{"formula": "TiW", "sg": "Pm-3m", "case": "-2.4% uniaxial strain along [111]", "xc": "EAM (force field)", "lowest q = 0 optical phonon frequency ν_opt (minus sign if imaginary) [1/cm]": 244.9}
{"formula": "ordered Cd0.2Hg0.4Zn0.4S", "sg": "Imm2, orthorhombic", "case": "biaxially strained by -0.75% in the (010) plane", "xc": "r2SCAN", "lattice parameter a [Å]": 3.972, "b-axis length [Å]": 20.49, "unit cell dimension c [Å]": 5.631, "density [g/cm3]": 5.832, "average nearest-neighbor distance ⟨dNN⟩ [Å]": 2.410, "minimum first-shell distance around Hg [Å]": 2.543}
{"formula": "RuCoSnAl", "sg": "P4mm", "case": "+1% biaxial strain in the (001) plane", "xc": "PBEsol", "density of states within about 0.2 eV of the Fermi energy [states/eV per atom]": 0.404, "spin polarization near EF [%]": -9.34, "largest on-site spin moment [Bohr magnetons]": 0.395, "ΔE vs. the undeformed cell [meV per atom]": 2.857, "half-trace of the in-plane stress tensor (compression negative) [GPa]": 3.318}
{"formula": "h-ScN", "xc": "SCAN", "calculated smallest direct gap [eV]": 1.550, "measured": "ScN (rock-salt, Fm-3m): smallest direct gap = 2.1 eV"}
{"formula": "Fe15Co", "sg": "Pm-3m, cubic", "xc": "PBE", "net magnetic moment μ [μB/atom]": 2.2}
{"formula": "ordered W0.25Mo0.75Te2", "sg": "Imm2, orthorhombic", "case": "under 3 GPa", "xc": "rev-vdW-DF2", "calculated bandgap [eV]": 0.5}
{"formula": "AgO4I", "sg": "I-42m, tetragonal", "case": "biaxially strained by +0.5% in the (001) plane", "xc": "vdW-DF-C09", "remark": "without LO-TO splitting", "highest optical phonon frequency at Γ [1/cm]": 660}
{"formula": "BaCuCoAs2", "sg": "F222, orthorhombic", "xc": "PBE", "lattice parameter a [Å]": 5.841, "b-axis length [Å]": 5.846, "unit cell dimension c [Å]": 12.24, "density [g/cm3]": 6.512, "average nearest-neighbor distance ⟨dNN⟩ [Å]": 2.616}
{"formula": "TaS2", "case": "2D sheet", "xc": "PBE", "density of states within about 0.2 eV of the Fermi energy [states/eV per atom]": 0.758, "average in-plane Young's modulus of the sheet [N/m]": 103.0}
{"formula": "NbAs", "sg": "I41md, tetragonal", "xc": "SevenNet-0 (machine-learned potential)", "shear modulus (VRH average) [GPa]": 46.42, "Young's modulus (Voigt–Reuss–Hill average) [GPa]": 125.7, "elastic constant C11 [GPa]": 229.4, "elastic constant C12 [GPa]": 160.9, "elastic constant C13 [GPa]": 108.0, "elastic constant C33 [GPa]": 147.6}
{"formula": "B2NAs", "sg": "Cm, monoclinic", "xc": "PBE", "density [g/cm3]": 4.206, "average nearest-neighbor distance ⟨dNN⟩ [Å]": 1.649, "lattice parameter a [Å]": 6.183, "b-axis length [Å]": 2.796, "unit cell dimension c [Å]": 5.154, "β (conventional cell) [deg]": 101.6}
{"formula": "V2WN3", "sg": "P-62c, hexagonal", "xc": "PBEsol", "ΔEf [eV/atom]": -1.1}
{"formula": "rock-salt HgTe", "xc": "PBEsol", "density [g/cm3]": 10.07, "average nearest-neighbor distance ⟨dNN⟩ [Å]": 3.003, "lattice parameter a [Å]": 6.005, "shortest Hg–X distance (X any atom) [Å]": 3.003, "measured": "HgTe (coloradoite, F-43m): density = 8.0855 g/cm³ (X-ray)"}
{"formula": "SnPbO2", "sg": "P4mm, tetragonal", "case": "biaxially strained by -1.5% in the (001) plane", "xc": "PBE+D3(BJ)", "lattice parameter a [Å]": 3.860, "unit cell dimension c [Å]": 4.937, "density [g/cm3]": 8.079, "average nearest-neighbor distance ⟨dNN⟩ [Å]": 2.241, "minimum first-shell distance around Sn [Å]": 2.204, "maximum distance from Sn to its first-shell neighbors [Å]": 2.204}
{"formula": "VO2", "sg": "Fm-3m, cubic", "xc": "CHGNet 0.3.0 (machine-learned potential)", "atomic volume [Å^3/atom]": 9, "measured": "VO2 (P21/c): volume = 9.84 Å³/atom (diffraction)"}
{"formula": "cubic BiAlO3", "xc": "PET-MAD-S 1.6 (machine-learned potential)", "atomic volume [Å^3/atom]": 11}
{"formula": "NiSi3P4", "sg": "I-42m, tetragonal", "xc": "MACE-MPA-0 (machine-learned potential)", "lowest q = 0 optical phonon frequency ν_opt (minus sign if imaginary) [1/cm]": 111.6}
{"formula": "HfNb2VO8", "sg": "Cmmm, orthorhombic", "case": "uniaxial strain ∥ [001]: +1.6%, transverse dimensions constant", "xc": "optB86b-vdW", "remark": "doubtful: the average over energy may be far from the value at the Fermi level itself, and can even change the other way", "density of states within about 0.4 eV of the Fermi energy [states/eV per atom]": 0.412}
{"formula": "ordered Hf0.25Ti0.75O2", "sg": "P2/m, monoclinic", "case": "biaxially strained by +1.2% in the (001) plane", "xc": "PBE", "maximum distance from Ti to its first-shell neighbors [Å]": 2.005, "out-of-plane strain normal to (001) [%]": -1.431}
{"formula": "pyrochlore Gd2Sn2O7", "case": "biaxially strained by -4.5% in the (001) plane", "xc": "PET-OMat-S (machine-learned potential)", "ΔE vs. the undeformed cell [meV per atom]": 58.34, "half-trace of the in-plane stress tensor (compression negative) [GPa]": -16.24}
{"formula": "Ba2YCu3O8", "sg": "P4/mmm, tetragonal", "case": "biaxially strained by -1% in the (001) plane", "xc": "PBEsol", "calculated bandgap [eV]": 0.0}
{"formula": "Sn3PbGe4Si4", "sg": "Cm, monoclinic", "case": "+1% [010] uniaxial strain", "xc": "r2SCAN", "ΔE vs. the undeformed cell [meV per atom]": 0.813, "uniaxial stress (tension positive) [GPa]": 1.075}
{"formula": "H4FeO2Cl2", "sg": "C2/m, monoclinic", "case": "biaxially strained by +1.5% in the (010) plane", "xc": "HSE06", "net magnetic moment μ [μB/atom]": 0.4, "measured": "unstrained H4FeO2Cl2 (C2/m): saturation moment per atom = 0.4722 μB (in a saturating field, 4 K, static-field magnetization)"}
{"formula": "LuYAl2O6", "sg": "P-3m1, trigonal", "xc": "PBE", "ΔEf [eV/atom]": -3.3}